Simulation summary

According to PBE, As2 Ca1 Mg2 (space group P-3m1, trigonal) has an orientationally averaged effective hole mass (harmonic average) of 0.235 m_e.
According to GLLB-SC, Ga3AlSb4 (space group P-43m) has an orientationally averaged effective hole mass (harmonic average) of 0.088 m_e.
At the PBEsol level, Cd1 Se1 Te2 Zn2 (space group I-4m2, tetragonal) shows an orientationally averaged effective hole mass (harmonic average) of 0.160 m_e, a G<sub>Hill</sub> of 20.61 GPa, a Hill Young's modulus E<sub>H</sub> of 54.49 GPa, an elastic constant C<sub>11</sub> of 83.86 GPa and an elastic constant C<sub>12</sub> of 26.61 GPa.
When unstrained SiC (3C, F-43m) is measured, the hole mass is 0.45 m_e. At the GFN1-xTB (tight binding) level, 3C-carborundum (space group F-43m, cubic) (-0.8% [110] uniaxial strain) shows an orientationally averaged effective hole mass (harmonic average) of 0.726 m_e, a strain energy E<sub>s</sub> of 0.792 meV atom⁻¹ and a uniaxial stress (tension positive) of -2.838 GPa.
At the PBE level, T2-MgAl<sub>2</sub>C<sub>2</sub> shows an orientationally averaged effective hole mass (harmonic average) of 0.607 m_e.
According to r2SCAN, Li2O (space group Fm-3m) (remark: doubtful) has an orientationally averaged effective hole mass (harmonic average) of 1.398 m_e.
At the PBEsol level, Al1 In1 N2 (space group R3m, rhombohedral) (+3% (0001) biaxial strain) shows an orientationally averaged effective hole mass (harmonic average) of 0.308 m_e, a G<sub>Hill</sub> of 73.02 GPa, a Hill Young's modulus E<sub>H</sub> of 185.5 GPa, an elastic constant C<sub>11</sub> of 240.1 GPa and an elastic constant C<sub>12</sub> of 74.76 GPa.
Experiment gives TiCoSb (F-43m) a hole mass of 1.9 m_e (half-Heusler C1b, single crystal, heavy holes, ARPES). According to PBEsol, half-Heusler titanium cobalt antimonide (space group F-43m, cubic) (remark: doubtful) has an orientationally averaged effective hole mass (harmonic average) of 0.761 m_e.